DFT results

At the GGA-PBEsol level, a (010)-oriented surface of Ca2CuO3 in Immm (7.6 Å thick layer) shows a valence band maximum below the vacuum level of 4.09 eV. At the GGA-PBEsol level, a 2D sheet of In2GaS3 shows an electron affinity (EA) of 4.22 eV. At the GGA-PBE level, a (001)-oriented surface of NaGdO2 in I41/amd (5.3 Å thick layer) shows a valence band maximum below the vacuum level of 4.04 eV. According to PET-OMAD-S+D3(BJ) (machine-learned potential), a substitutional phosphorus impurity at the selenium site (P_Se) (next to 3 Sn) in ZrSn3Se8 in P-3m1 (substitution level 1/24) has a substitution energy E_sub of 1.47 eV. At the DFT-LDA level, a 2D sheet of NbWSe4 in Cm (2-layer-thick film) shows an electronic density of states near the Fermi level (within about 0.2 eV) of 0.556 states/eV per atom. According to HSE, Mg4AsBr3Cl2 in P-62m has a calculated band-gap energy of 2.99 eV. At the GGA-PBEsol level, Ga5N2As3 in C2 shows an atomic volume of 17.3 Å³/atom. According to GGA-PBEsol, a substitutional gallium impurity at the zinc site (Ga_Zn) (site 1 of 2) in MgZn2O3 in P3m1 (substitution level 1/8) has a calculated widest DOS gap near the Fermi level EF of 1.046 eV and a calculated HOMO-LUMO energy gap ΔEHL of 0.000 eV. As measured, MgZn2O3 (alloy, P63mc) has a band gap of 3.99 eV (film, optical transmission). According to GGA-PBEsol, the (100) surface of Nb4V2C3N3 in C2/m (4.6 Å film) has an electronic density of states near the Fermi level (within about 0.2 eV) of 0.542 states/eV per atom. At the GGA-PBE level, a (001)-oriented surface of ZrGe in Fm-3m (21.6 Å thick layer) shows an electronic density of states near the Fermi level (within about 0.2 eV) of 0.204 states/eV per atom. According to DFT-LDA, a neutral nickel vacancy (V_Ni) in hexagonal Ni3N (supercell size: 24 atoms, chemical potential limit: Ni-rich) (remark: doubtful: it includes the strain energy of another functional's geometry) has a formation energy of 1.36 eV. According to LAK, a neutral Zr vacancy in C15 ZrMo2 in Fd-3m (24-atom cell) has an electronic density of states near the Fermi level (within about 0.4 eV) of 0.779 states/eV per atom.